First-principles data

Al3B2As4Sb (R3m, rhombohedral)
functional: PET-MAD-S 1.6 (machine-learned potential)
ΔEf: -0.07 eV atom⁻¹

GeGaSbSe (P3m1, trigonal)
functional: BEEF-vdW
K0: 16 GPa

WNbCSi (Pmm2, orthorhombic)
functional: LDA (VWN)
DOS within ~0.2 eV of EF: 0.475 states/eV per atom
mean Fermi velocity ⟨vF⟩: 3.841 10⁵ m/s

PtSeTe (P-3m1)
functional: vdW-DF-cx
DOS within ~0.2 eV of EF: 0.406 states/eV per atom

CaZnOSe (P6_3mc, hexagonal)
functional: PBEsol
ΘD (elastic): 332.5 K

AgGaSn2 (P4/mmm, tetragonal)
functional: HSE06
remark: without LO-TO splitting
maximum zone-center phonon frequency (no LO-TO splitting): 117 1/cm

AgAlTe2 (P-4m2)
functional: SG4
ΘD (elastic): 180.8 K

GeTiN2O (I4mm, tetragonal)
functional: RPA@r²SCAN
ΔEf: -1.05 eV atom⁻¹

Ag4Au2TaNbS8 (P-4m2, tetragonal), -2% biaxial strain in the (001) plane
functional: TASK
computed energy band gap: 2.00 eV

Ta2GaC (R3m, rhombohedral)
functional: LDA
DOS within ~0.2 eV of EF: 0.352 states/eV per atom
mean Fermi velocity ⟨vF⟩: 5.387 10⁵ m/s

Bi2O2Se (I4/mmm, tetragonal), at 5 GPa
functional: r2SCAN
mean atomic volume: 17.7 Å^3/atom
observed: Bi2O2Se (I4/mmm) at ambient pressure: volume 18.49 Å³/atom (diffraction)

LaY3Ag2 (P4/mmm, tetragonal)
functional: HSE06
DOS within ~0.4 eV of EF: 0.832 states/eV per atom